First-principles data

[DFT-LDA] Si2GeO6 in C222, (010) in-plane biaxial strain of -1%: volume = 14.4 Å³ per atom
[DFT (PBEsol)] InBSb2 in P3m1, (11-20) in-plane biaxial strain of +0.8%: volume = 25.5 Å³ per atom
[PET-OMat-S (machine-learned potential)] La2ScFeO6 in P4/mmm, at a pressure of 3 GPa: volume = 12.5 Å³ per atom
[SevenNet-l3i5 (machine-learned potential)] inverse perovskite Lu3InN: volume = 20.6 Å³ per atom [measured: volume = 20.39 Å³/atom (diffraction)]
[DFT (r2SCAN)] AlCo6P4 in P-6m2: volume = 11.0 Å³ per atom
[rigid-ion Morse (force field)] Ruddlesden–Popper Ba3Sn2O7: volume = 15.4 Å³ per atom
[SevenNet-l3i5 (machine-learned potential)] CsBe2BO3F2 in R32: volume = 14.2 Å³ per atom [measured: volume = 13.58 Å³/atom (293 K, diffraction)]
[DFT (PBEsol)] KCdSb in P4/nmm, (001) in-plane biaxial strain of +1%: volume = 31.5 Å³ per atom